ReH7C2O5 (P-1): theory against experiment

Volume
- expt.: 9.44 Å³/atom (193 K, diffraction)
- calculated, r2SCAN+rVV10: 8.89 Å³/atom